First-principles data

Q: What does HSE06 give for CuNi2Sn (Pmmn) (remark: doubtful: it includes the strain energy of another functional's geometry)?
A: The formation enthalpy is -0.19 eV atom⁻¹.

Task: estimate the PBEsol result for Sr8AgN4 (R-3m).
Answer: formation enthalpy -0.58 eV atom⁻¹

Q: What does PBEsol give for CdHgS6Zn4 (P3m1)?
A: The formation enthalpy is -0.64 eV atom⁻¹.

Q: What does SevenNet-l3i5 (machine-learned potential) give for MnAu4Mg3 (I4/mmm)?
A: The formation enthalpy is -0.46 eV atom⁻¹.

Q: What does r2SCAN give for In4SiS3 (P2/c)?
A: The formation enthalpy is -0.41 eV atom⁻¹.

Q: What does WC give for MoWZr2 (P4mm)?
A: The formation enthalpy is 0.02 eV atom⁻¹.

Q: What does MACE-MPA-0 (machine-learned potential) give for Co8GaNiTa2 (P3m1)?
A: The formation enthalpy is -0.11 eV atom⁻¹.

Task: estimate the MS-PBEl result for Ge2LuMnRu (I-4m2) (remark: doubtful: it includes the strain energy of another functional's geometry).
Answer: formation enthalpy -0.61 eV atom⁻¹

Task: estimate the HSE06 result for CsF6Rb2Y (Fm-3m).
Answer: formation enthalpy -3.38 eV atom⁻¹

Task: estimate the HSE06 result for Ag4Ta (C2/m) (remark: doubtful: it includes the strain energy of another functional's geometry).
Answer: formation enthalpy 0.46 eV atom⁻¹

Q: What does rev-vdW-DF2 give for Ge3SiC4 (P-6m2)?
A: The formation enthalpy is 0.70 eV atom⁻¹.

Task: estimate the r2SCAN result for Cd3CuRhY3Zn (P-62c).
Answer: formation enthalpy -0.48 eV atom⁻¹

Task: estimate the PBEsol result for CdGaPTe (R3m).
Answer: formation enthalpy -0.22 eV atom⁻¹

Experiment gives AgTi (P4/nmm) a formation enthalpy of -3.199 kJ/mol (powder, direct synthesis calorimetry).
Q: What does r2SCAN-L give for AgTi (P4/mmm)?
A: The formation enthalpy is 0.16 eV atom⁻¹.

Task: estimate the PET-OMAD-S (machine-learned potential) result for Al3Pt2Rh (P4/mmm).
Answer: formation enthalpy -0.99 eV atom⁻¹

Q: What does HSE06 give for Se5Sn2TeZr (P3m1) (remark: doubtful: it includes the strain energy of another functional's geometry)?
A: The formation enthalpy is -0.71 eV atom⁻¹.

Task: estimate the TPSS result for Al4AsSb3 (R3m) (remark: doubtful: it includes the strain energy of another functional's geometry).
Answer: formation enthalpy -0.19 eV atom⁻¹

Task: estimate the PBEsol result for Co2Pt2PdMn2Ni (C2/m).
Answer: formation enthalpy -0.09 eV atom⁻¹

Task: estimate the r2SCAN-L result for AlPbPt6 (P4/mmm).
Answer: formation enthalpy -0.40 eV atom⁻¹

Task: estimate the PBEsol result for BaBr6Ge (Fm-3m).
Answer: formation enthalpy -1.09 eV atom⁻¹

Q: What does TPSS give for In2STe2 (Imm2)?
A: The formation enthalpy is -0.35 eV atom⁻¹.

Q: What does SG4 give for CuAgSiSSe2 (P21) (remark: doubtful: it includes the strain energy of another functional's geometry)?
A: The formation enthalpy is -0.26 eV atom⁻¹.

Q: What does r2SCAN give for In5K7O16Sb4 (P2)?
A: The formation enthalpy is -1.45 eV atom⁻¹.

Task: estimate the OFR2 result for Al5CoNbRu5 (I-4m2) (remark: doubtful: it includes the strain energy of another functional's geometry).
Answer: formation enthalpy -0.65 eV atom⁻¹